First-principles data

Crystal & Space group & Case & Method & Remark & Result & measured \\
\hline
PtAu & P4/nmm & (101) facet, thickness t = 10.6 Å & PET-OMat-S (machine-learned potential) & - & E$_{surf}$ 1.2 J m-2 & - \\
Rh$_{7}$In$_{3}$ & P$\bar{1}$ & point defect Vac$_{Rh}^{×}$ (site 4 of 4), 30-atom host supercell & hybrid DFT (HSE06) & - & D(E) averaged from about 0.4 eV below to about 0.4 eV above E$_{F}$ 0.626 states/eV per atom & - \\
TaNb5W2 & I4/mmm & (100) surface, 6.9 Å film & DFT-PBEsol & - & E$_{surf}$ 2.7 J m-2 & - \\
Rb$_{2}$H$_{2}$SeO$_{2}$Cl$_{4}$ & Cmc2$_{1}$ & point defect Li$_{i}^{×}$, 44-atom host supercell & DFT (LDA) & - & M$_{tot}$ per cell 1 μB; highest spin magnetic moment among all atomic sites 0.494 μB & - \\
zinc-blende BP & - & (110) facet, thickness t = 9.6 Å & DFT (r2SCAN) & - & average nearest-neighbor distance ⟨d$_{NN}$⟩ 1.927 Å; separation of the film's two opposite outermost atomic planes 8.279 Å; minimum interatomic distance 1.889 Å & - \\
Mg$_{6}$Pt$_{5}$Ag & - & thin (001)-oriented layer, t$_{film}$ ≈ 14 Å, surface ∥ parent {101}_tet, Cd replacing the outermost Mg & DFT-PBEsol & - & D(E) averaged from about 0.2 eV below to about 0.2 eV above E$_{F}$ 0.294 states/eV per atom & - \\
Hf$_{2}$SSe$_{3}$ & P2$_{1}$/m & - & TASK & doubtful & conduction-band effective mass 0.56 m_e & - \\
Sc$_{4}$Pd$_{2}$NiZn & R$\bar{3}$m & point defect Ag$_{Zn}$, 1 out of 4 & DFT (r2SCAN) & - & D(E) averaged from about 0.4 eV below to about 0.4 eV above E$_{F}$ 0.670 states/eV per atom & - \\
FeRuPd$_{2}$Ni$_{4}$B$_{4}$ & Amm2 & - & SevenNet-l3i5 (machine-learned potential) & - & highest phonon frequency at q = 0 for the cell used in the calculation 547.4 cm^-1; enthalpy of mixing ΔH$_{mix}$ from the Fmm2 end members FePdNi$_{2}$B$_{2}$ and RuPdNi$_{2}$B$_{2}$ -3.419 meV/atom & - \\
InGaN$_{2}$ & P$\bar{4}$m2 & point defect C$_{N}$ (next to 4 In), 1 out of 16 & WC & - & computed largest energy gap near the Fermi level 0.210 eV; computed energy gap between occupied and unoccupied states 0.000 eV & In0.5Ga0.5N (alloy, wurtzite, P63mc): band gap = 1.75 eV (film, 295 K, optical absorption) \\
RhCoZnGa & F-43m & In substituting for Ga, 1 in 8 & BEEF-vdW & - & D(E) averaged from about 0.4 eV below to about 0.4 eV above E$_{F}$ 0.674 states/eV per atom & - \\
HgZn$_{2}$Te$_{3}$ & Cc & (010) facet, thickness t = 13.2 Å & HSEsol & - & ionization energy 5.6 eV & - \\
orthorhombic FeSi$_{2}$ & - & point defect Mn$_{Fe}$ (site 1 of 2), 1 out of 8 & DFT-PBEsol & - & M$_{tot}$ per cell 1 μB; highest spin magnetic moment among all atomic sites 0.837 μB & - \\
Sc$_{8}$P$_{3}$S$_{4}$ & C2/m & point defect Vac$_{Sc}^{×}$ (next to 1 P and 4 S), 30-site supercell, all Δμ = 0 relative to the elemental phases & MS-B86bl & doubtful: it includes the strain energy of another functional's geometry & energy of formation 1.7 eV & - \\
Ta$_{2}$MnSe$_{4}$ & P$\bar{1}$ & point defect Fe$_{Mn}$, 1 out of 4 & DFT-PBEsol & - & D(E) averaged from about 0.4 eV below to about 0.4 eV above E$_{F}$ 0.470 states/eV per atom; spin polarisation in the vicinity of the Fermi level 15.73 %; M$_{tot}$ per cell 1.065 μB; highest spin magnetic moment among all atomic sites 3.830 μB & - \\
HfZrTi2N4 & P4/mmm & Mo substituting for Ti, 1 in 8 & SCAN+rVV10 & - & D(E) averaged from about 0.4 eV below to about 0.4 eV above E$_{F}$ 0.439 states/eV per atom & - \\
Ca$_{2}$S & R$\bar{3}$m & point defect Vac$_{Ca}^{×}$ (3-fold site), 24-atom host supercell, Ca-rich regime & DFT (r2SCAN) & - & energy of formation 1.7 eV & - \\
BaPdAg & P$\bar{6}$m2 & - & DFT (r2SCAN) & - & D(E) averaged from about 0.4 eV below to about 0.4 eV above E$_{F}$ 0.346 states/eV per atom & - \\
Cd$_{3}$Hg$_{2}$STe$_{4}$ & P1 & point defect In$_{Cd}$ (next to 4 Te), 1 out of 9 & rev-vdW-DF2 & - & computed energy gap between occupied and unoccupied states 0.000 eV & - \\
Pd4AuCu & - & (110) film, about 12 Å thick & hybrid DFT (HSE06) & - & workfunction 5.1 eV & - \\
MnGeO$_{3}$ & C2/c & (001) facet, thickness t = 5.2 Å & DFT-PBEsol & not the ground state; doubtful: two programs disagree under PBEsol & highest spin magnetic moment among all atomic sites 3.976 μB & - \\
B2 YbZn & - & point defect Al$_{Zn}$, 1 out of 16 & DFT-PBEsol & - & ΔE$_{sub}$ 0.0 eV & - \\
Sr$_{2}$HgGe & Fm$\bar{3}$m & (110) facet, thickness t = 5.5 Å & hybrid DFT (HSE06) & - & computed bandgap energy 0.2 eV & - \\
ScNi2Al2 & P4/nmm & (100) surface, 7.6 Å film & HSE12s & - & computed bandgap energy 0.0 eV & - \\